compound & space group & system & method & remark & result & expt. \\
\hline
C4H10N2O4 & P21/c & - & rVV10 & - & E_form -0.66 eV atom⁻¹ & formation enthalpy = -528.4 kJ/mol for C2H5NO2 (298.15 K, Active Thermochemical Tables evaluation) \\
Mg7S5Se2 & R-3m & under biaxial strain of -1.6% in the (0001) plane & r2SCAN meta-GGA & - & electron band mass 0.34 m_0 & - \\
Ga2Al4Sb5P & P3m1 & - & r2SCAN meta-GGA & - & E_form -0.26 eV atom⁻¹ & - \\
KMn2F7 & Cmmm & - & PET-OMat-S (machine-learned potential) & - & min. optical phonon freq. at Γ (imag. as negative) -106.3 cm-1 & - \\
SrBiO3 & P21/c & +1.5% shear strain between [100] and [010] & r2SCAN meta-GGA & - & energy relative to the unstrained structure 0.696 meV/atom; shear component of the stress tensor 0.961 GPa & - \\
WPt7 & I4/mmm & - & OFR2 & doubtful: it includes the strain energy of another functional's geometry & E_form -0.15 eV atom⁻¹ & - \\
ScGaO3 & C2/c & - & r2SCAN meta-GGA & - & E_form -2.99 eV atom⁻¹ & - \\
LiHg2InSe2S2 & P-4 & -1% biaxial strain in the (001) plane & PET-OMAD-S (machine-learned potential) & - & volume 25.2 Å3/atom & - \\
Ca2ZrS2Se2 & I4/mmm & P = 2 GPa & rMGGAC & - & calculated electronic band gap 0.31 eV & - \\
TiPdSi2 & Pmmm & - & GGA-PBEsol & - & B0 166 GPa & - \\
Cr2TaNbC4 & R3m & R3m order with 30% unlike pairs & PET-OMat-S (machine-learned potential) & - & E_form -0.17 eV atom⁻¹ & - \\
Sr6TaO8 & Fm-3m & - & r2SCAN meta-GGA & - & volume 17.7 Å3/atom & - \\
Al5As3Se3 & Pmm2 & at 1 GPa & r2SCAN meta-GGA & - & harmonic mean of the directional hole effective masses 0.947 m_0 & - \\
RuIrO4 & Pmn21 & biaxially strained by +2.4% in the (001) plane, cell otherwise fixed & PBEsol+DMFT & - & largest screened d-shell local moment in the paramagnetic phase 0.509 Bohr magnetons; maximum short-time (τ = 0) d-shell moment 1.569 Bohr magnetons; quasiparticle mass enhancement factor m*/mb 1.285 & - \\
V2WFe2 & R-3m & - & GGA-PBEsol & without LO-TO splitting & highest-frequency Γ mode without LO–TO splitting 318 cm-1 & - \\
TiSnPtTe6 & Cm & - & r2SCAN+rVV10 & - & ⟨dNN⟩ (Te site, 3-fold coordination) 2.817 Å & - \\